| crystal | space group | case | experiment | method | remark | result |
|---|---|---|---|---|---|---|
| BeAlSiO4(OH) | P21/c | - | refractive index = 1.655 (euclase, single crystal, at 589 nm, single value), size of the birefringence = 0.019 (euclase, single crystal, at 589 nm) | GGA-PBE | of the electrons alone, at long wavelengths | n 1.70; birefringence δ 0.0192 |
| orthorhombic Cd1 Eu1 Ge1 Se4 | Ama2, no. 40 | - | - | GGA-PBEsol | - | atomic volume 26.0 A^3/atom |
| gallium arsenide | - | geometry: r2SCAN | refractive index = 3.5 | HSE06 | on the structure from r²SCAN, of the electrons alone, at long wavelengths | n 3.29; birefringence δ 0.000 |
| CeIr2 | Fd-3m | - | - | optB88-vdW | - | magnetic moment 0.04 Bohr magnetons per atom |
| rock-salt cesium fluoride | - | - | formation enthalpy = -554.8 kJ/mol (298 K, thermochemical table) | GGA-PBEsol | - | formation energy per atom -2.66 eV per atom |
| BaSO4 | Pnma | - | formation enthalpy = -1473.2 kJ/mol (298 K) | PET-OMat (a learned potential that was trained on PBE), at its own relaxed structure and not DFT's | - | formation energy per atom -2.24 eV per atom |
| orthorhombic gadolinium orthoferrite | Pnma, no. 62 | - | - | revPBE | - | spin magnetic moment of Gd 6.80 μB; spin magnetic moment of Fe 3.60 μB |
| orthorhombic Ba2 Bi1 Fe1 S5 | Pnma, no. 62 | - | a = 12.121, b = 8.913, c = 8.837 Å (293 K, diffraction, on the paper's own axes) | GGA-PBEsol | - | a 11.931 Å; b lattice parameter 8.847 Å; cell length c 8.568 Å |